DFT results

InAl₄BN₆ [Cm] by PBEsol → V/N 10.5 Å3/atom
Zr₃Pd₂Ni₂Bi₂Sb₂ [Pm] by PET-OMat-S (machine-learned potential) → V/N 21.2 Å3/atom
Cu₂In₃Sn₂ [C2/m] by HSE06 → V/N 21.9 Å3/atom
Ti2MoGe6 [C222] by PET-OMAD-S (machine-learned potential) → V/N 15.2 Å3/atom
orthorhombic KCNS by LDA → V/N 18.6 Å3/atom [observed: volume = 20.93 Å³/atom (diffraction)]
NiAu₈In₅ [Amm2] by r2SCAN → V/N 18.8 Å3/atom
WFeIr₂ [P4/mmm] by r2SCAN → V/N 13.6 Å3/atom
La2Ir4GeSi3 [P-4m2], -3.6% biaxial strain in the (001) plane by N12 → V/N 16.7 Å3/atom
Ti3Cu2In3 [P-62m] by r2SCAN (remark: doubtful) → V/N 17.2 Å3/atom
CaTiH₆ [R3̄m] by r2SCAN → V/N 9.7 Å3/atom
FePt₂Ni [P4/mmm], ε_biax = +0.75% in the (001) plane by r2SCAN → V/N 13.6 Å3/atom
Rh₂Mg₃ [P3̄m1] by PBEsol → V/N 17.6 Å3/atom
ZrTaSi [P6̄2m] by HSE06 → V/N 17.8 Å3/atom
NpSbTe [P4/nmm] by LDA → V/N 25.7 Å3/atom
Cd₂Zr₃O₈ [C2/m] by HSE06 → V/N 14.2 Å3/atom
GaAlS3 [Cmc21], -0.75% biaxial strain in the (010) plane by r²SCAN+D3(BJ) → V/N 19.2 Å3/atom
TlPbBr₃ [R3̄c] by PET-OMAD-S (machine-learned potential) → V/N 36.4 Å3/atom
MoSi2-type Au2Al [I4/mmm] by PET-MAD-S 1.6 (machine-learned potential) → V/N 16.4 Å3/atom
CdHgZn2S4 [I-42m] by MACE-MPA-0 (machine-learned potential) → V/N 23.2 Å3/atom
InV₄Cu₃O₁₂ [Im3̄] by PBEsol → V/N 9.5 Å3/atom
Mn₂FePtCo₂ [P4mm] by MACE-MPA-0 (machine-learned potential) → V/N 12.9 Å3/atom
LaPtSbO6 [P312], -1.6% biaxial strain in the (10-10) plane by HSE06 → V/N 13.6 Å3/atom
Ti₃InO [Cmcm], under 6 GPa by PBEsol → V/N 14.0 Å3/atom
1T-SiTe2 [P-3m1] by rVV10 → V/N 28.8 Å3/atom
A15 Zr₃Au by PBEsol → V/N 20.2 Å3/atom [observed: volume = 20.64 Å³/atom (diffraction)]
Ru6BSi2 [P-62m] by SOGGA → V/N 12.1 Å3/atom
GeH₃Cl [Cmc2₁], under 2 GPa by r²SCAN+D3(BJ) → V/N 13.6 Å3/atom
LaInHgTe₃ [Cmcm] by PET-OMat-S (machine-learned potential) → V/N 35.4 Å3/atom
Ti2NbCu12 [I4/m], at 15 GPa by r2SCAN → V/N 11.6 Å3/atom
Re₃Si [Pm3̄n] by LAK → V/N 14.4 Å3/atom
fcc Au, uniaxial strain ε = +1.2% along [110] by EAM (force field) → V/N 17.0 Å3/atom [observed: unstrained Au (Fm-3m): volume = 16.88 Å³/atom (293 K, diffraction)]
MoRu₂ [C2/m], uniaxial strain ε = +1% along [100] by PBEsol → V/N 14.0 Å3/atom